| Compound | Space group | Functional | Formation energy [eV/atom] | expt. |
|---|---|---|---|---|
| C14 Mn₂Ta | - | DFT (r2SCAN) | -0.10 | formation enthalpy = -43.51 kJ/mol (C14 Laves, MgZn2-type, high-temperature direct synthesis calorimetry) |
| Y3Mg4Ga4 | Immm | DFT-PBE | -0.44 | - |